At the HSE06 level, TaTe2Br6 (P-1) shows a theoretical least direct gap of 1.61 eV.
According to r2SCAN, stannite silver zinc tin sulfide (treated as non-magnetic) has a theoretical least direct gap of 0.67 eV.
According to HSE06, RbLiGe2S5 (P2221, No. 17) has a theoretical least direct gap of 3.16 eV.
According to HSE06, Tl2AgAsS4 (C2/c) has a theoretical least direct gap of 2.40 eV.
According to r²SCAN+rVV10, Mn3Se2S (P-62m) has a theoretical least direct gap of 1.61 eV.
At the HSE06 level, Ag4I3Br (I4/mmm, No. 139) shows a theoretical least direct gap of 3.13 eV.
At the HSE06 level, CsCuTe4 (P212121, No. 19) shows a theoretical least direct gap of 1.05 eV.
According to HSEsol, Na2ZnSiTe4 (P4/nbm, No. 125) has a theoretical least direct gap of 1.36 eV, a theoretical band gap with spin-orbit coupling of 1.03 eV, a density of 4.91 g/cm³ and an energy above competing phases of 39 meV/atom.
According to HSE06, SnIF (Pnma) has a theoretical least direct gap of 2.57 eV.
At the HSEsol level, Mg3Si2S7 (P1, No. 1) shows a theoretical least direct gap of 4.29 eV, a density of 2.20 g/cm³ and an energy above competing phases of 97 meV/atom.
According to HSE06, Lu3YTeSe5 (Cm, No. 8) has a theoretical least direct gap of 1.50 eV.
At the HSE06 level, Cu2ReCl6 (R-3, No. 148) shows a theoretical least direct gap of 2.27 eV.
At the HSE06 level, Cs3AuPb4 (Pmmn, No. 59) shows a theoretical least direct gap of 1.18 eV.
At the HSE06 level, RbTaN2 (R-3m, No. 166) shows a theoretical least direct gap of 2.79 eV. In experiments on RbTaN2 (Pbca), the band gap is 2.5 eV (powder, diffuse reflectance).
According to r²SCAN+U, RbCoCrF6 (F-43m, No. 216) has a theoretical least direct gap of 3.54 eV.
According to HSE06, ScAlN2 (P63mc, No. 186) has a theoretical least direct gap of 4.64 eV, a density of 3.68 g/cm³ and an energy above competing phases of 214 meV/atom.